Computed values

PbGe2O6 (P-31m) was studied in HSE06 hybrid DFT, where its calculated energy gap equals 1.65 eV.
silver bismuth ditelluride (No. 186) was studied in r²SCAN+rVV10, where its mean atomic volume equals 32.4 A^3/atom. Measurements on AgBiTe2 (P-3m1) find a volume of 29.89 Å³/atom (diffraction).
Within r²SCAN+rVV10, Ag2TeS3 (No. 185) is found to have a calculated density of 5.70 g/cm³, an energy relative to competing phases of 60 meV per atom and a cohesive energy (E_coh) of 3.04 eV per atom.
KAsSeS (No. 8) was studied in rev-vdW-DF2, where its mean atomic volume equals 27.9 A^3/atom.
RbAlBr4 (No. 62) was studied in r²SCAN+rVV10, where its formation enthalpy equals -1.58 eV per atom.
Within r2SCAN meta-GGA, Fe6ZnGa (Fm-3m) is found to have a total magnetic moment per atom of 1.89 μ_B/atom.
Within r2SCAN meta-GGA, Li3NdBi2 (No. 164) (remark: 4f moments left out) is found to have a total magnetic moment per atom of 0.00 μ_B/atom.
Li2CuO2 (C2/m) was studied in r2SCAN meta-GGA, where its calculated smallest valence-to-conduction band separation at the same k-point equals 1.78 eV.
Within DFT (PBE), potassium nickel(IV) periodate (No. 149) is found to have a total magnetic moment per atom of 0.00 μ_B/atom.
Within r²SCAN+D4, C3H7O3Br (No. 1) (no spin) is found to have a formation enthalpy of -0.40 eV per atom.
Within r²SCAN+rVV10, KBiCu2O4 (P4/mmm) is found to have a formation enthalpy of -1.09 eV per atom.
Within r2SCAN meta-GGA, Ti3Ru2PdSb3 (Imm2) is found to have a bulk modulus B of 147 GPa.